We ran DFT (PBEsol) on the (110) surface of AgCu (P4/nmm) (7.9 Å film) (remark: doubtful: the k-mesh, or the interpolation on it, may be too coarse) and found that its electron work function is 4.55 eV.
When the (112̄0) surface plane of HfMoN₂ (P6̄m2, #187) (6.0 Å thick) is calculated with DFT (PBE), the electron work function is 3.95 eV.
We ran DFT (r2SCAN) on the (001) surface plane of Hf₃Co₂Ge₃ (Cmcm, #63) (6.6 Å thick) and found that its electron work function is 4.59 eV.
When the (0001) surface of HfSn2 (P6222) (10.1 Å film) is calculated with DFT (PBEsol), the electron work function is 4.04 eV.
We ran DFT (r2SCAN) on the (112̄0) surface plane of niobium phosphide (P6̄m2, #187) (11.5 Å thick) and found that its electron work function is 4.01 eV.
We ran DFT (r2SCAN) on the (010) surface plane of Nb₂Se₃ (P2₁/m, #11) (6.9 Å thick) and found that its electron work function is 4.96 eV.
When the (001) surface plane of Li₂AgSn₂ (I4₁/amd, #141) (19.8 Å thick) is calculated with DFT (PBEsol), the electron work function is 3.96 eV.
We ran DFT (PBEsol) on a (110) film of CoAl (about 8 Å thick) and found that its electron work function is 4.97 eV.
We ran DFT (PBE) on the (101̄0) surface plane of C14 zirconium dialuminide (4.6 Å thick) and found that its electron work function is 3.82 eV.
We ran DFT (PBEsol) on the (112̄0) surface plane of RhCo (P6̄m2, #187) (6.6 Å thick) and found that its electron work function is 4.54 eV.
When a free-standing 2D crystal of SnGeH (Cl substituted for the outermost H atoms) is calculated with DFT (LDA) (remark: doubtful), the electron work function is 6.43 eV.
We ran DFT (LDA) on the (101̄0) surface plane of CoAgSb₂ (P3̄m1, #164) (7.0 Å thick) and found that its electron work function is 4.78 eV.
When the (001) surface plane of AuAg₃ (Pmmn, #59) (14.9 Å thick) is calculated with DFT (PBE), the electron work function is 4.53 eV.
When the (11-20) surface of Ni2Al5 (R-3m) (7.1 Å film) is calculated with DFT (PBE), the electron work function is 4.26 eV.
We ran DFT (PBEsol) on the (100) surface of WCu (P4/nmm) (6.4 Å film) and found that its electron work function is 4.04 eV.
When the (112̄0) surface plane of L1₁-ordered PtCu (5.5 Å thick) is calculated with DFT (PBE), the electron work function is 5.08 eV.
When the (110) surface plane of Heusler TiFe₂Sn (4.2 Å thick) is calculated with DFT (PBE) (remark: doubtful), the electron work function is 4.12 eV.
When a free-standing 2D crystal of HfSnSe₄ (C2/m, #12) (1L) is calculated with optB86b-vdW, the electron work function is 5.97 eV.
When the (112̄0) surface plane of PbGe (P3m1, #156) (3.9 Å thick) is calculated with AM05, the electron work function is 3.74 eV.
We ran vdW-DF on a (111)-cut slab of iridium (~11 Å thick, outermost Ir replaced by Rh) and found that its electron work function is 5.02 eV.
When a (111)-cut slab of gold (~12 Å thick, outermost Au replaced by Ag) is calculated with DFT (r2SCAN), the electron work function is 4.54 eV.
When a sheet of VSe2 (P-3m1) (2 layers) is calculated with PBE+D3(BJ), the electron work function is 4.99 eV. Measurements on VSe2 (P-3m1) find a work function of 5 eV (film, 1 layer, 300 K, synchrotron photoemission).
When a free-standing 2D crystal of 2H-tantalum disulfide (5L) is calculated with PBE+D3(BJ), the electron work function is 5.96 eV. When TaS2 (P63/mmc) is measured, the work function is 5.6 eV.
We ran RPBE on a sheet of TiCl3 and found that its electron work function is 4.98 eV.
We ran DFT (PBEsol) on a free-standing 2D crystal of TiPt₂TeSSe₄ and found that its electron work function is 4.67 eV.
We ran r²SCAN+rVV10 on the (001) surface plane of CrB-type strontium monosilicide (6.1 Å thick) and found that its electron work function is 3.11 eV.
When a sheet of CuNi2I6 (C2/m) (1 layer) is calculated with PBE+D3(BJ) (remark: not the ground state), the electron work function is 5.26 eV.
We ran DFT (PBE) on the (100) surface plane of γ′-Cu₃Al (6.4 Å thick) and found that its electron work function is 4.73 eV.
When the (112̄0) surface plane of TaPbSe₂ (P6̄m2, #187) (5.1 Å thick) is calculated with DFT (PBEsol), the electron work function is 4.47 eV.
When the (100) surface plane of cobalt monoboride (Pnma, #62) (10.2 Å thick) is calculated with revPBE, the electron work function is 3.72 eV.
When the (110) surface plane of B2 AlPd (6.5 Å thick) is calculated with DFT (PBEsol), the electron work function is 4.77 eV.
When the (100) surface plane of TaNbN (P4/nmm, #129) (6.3 Å thick) is calculated with DFT (r2SCAN), the electron work function is 3.57 eV.